Simulation summary

BaO₃Te (space group P2₁/m, No. 11) / r2SCANh / calculated energy band gap: 3.86 eV; vs observed: band gap = 3.7 eV (powder, diffuse reflectance)
Fe₃SiU₂ (space group P6₃/mmc, No. 194) / DFT-r2SCAN / average volume per atom: 15.0 Å³/atom
CuCoF3 (space group R-3c) / r2SCAN+U / site magnetic moment (max.): 2.64 μB / net magnetization: 0.00 T / energy change from FM to the most stable non-FM ordering: -21 meV per magnetic atom
RbAlO2 (space group I-42d) / DFT-r2SCAN / density: 3.88 g/cm³ / E_compound − E_competing phases: -160 meV/atom / cohesive energy (E_coh): 5.29 eV per atom
Co₂CuO₄ (space group P2/m, No. 10) / DFT-r2SCAN / magnetic moment: 0.14 μ_B/atom
Al₂B₂Ru₃ (space group Cmmm, No. 65) / DFT-r2SCAN / formation energy per atom: -0.51 eV per atom
CeF₆K₃ (space group Fm3̄m, No. 225) / r2SCAN+U (remark: the magnetic order is undecided) / magnetic moment: 0.10 μ_B/atom
MoNb (space group Cmmm, No. 65) / DFT-r2SCAN / density: 9.41 g/cm³ / E_compound − E_competing phases: 49 meV/atom / cohesive energy (E_coh): 6.11 eV per atom / density of states at the Fermi level: 0.59 per eV per atom
FFe₄O₉PSi (space group I4̄m2, No. 119) / r2SCAN+U / site magnetic moment (max.): 3.74 μB / net magnetization: 0.00 T / energy change from FM to the most stable non-FM ordering: -48 meV per magnetic atom
W3MnB4 (space group Pmm2) / DFT-r2SCAN / bulk modulus B_0: 318 GPa
F₆NaRbZr (space group P4/nmm, No. 129) / DFT-r2SCAN / formation energy per atom: -3.65 eV per atom
AgSnTe₂ (space group R3̄m, No. 166) / DFT-r2SCAN / average volume per atom: 27.8 Å³/atom
TiFeH3 (space group P4mm) / DFT-r2SCAN / density: 5.07 g/cm³ / E_compound − E_competing phases: 135 meV/atom / cohesive energy (E_coh): 3.46 eV per atom / density of states at the Fermi level: 0.29 per eV per atom
AgTi₂Zn (space group I4/mmm, No. 139), ISPIN = 1 / DFT-r2SCAN / density: 6.97 g/cm³ / cohesive energy (E_coh): 3.45 eV per atom / density of states at the Fermi level: 1.17 per eV per atom
CrKO₃Zn (space group R3m, No. 160) / DFT-r2SCAN / average volume per atom: 12.0 Å³/atom
MnU2N2 (space group I4/mmm) / DFT-r2SCAN / site magnetic moment (max.): 2.74 μB / net magnetization: 0.33 T / spin polarization ratio at the Fermi energy (absolute value): 62 %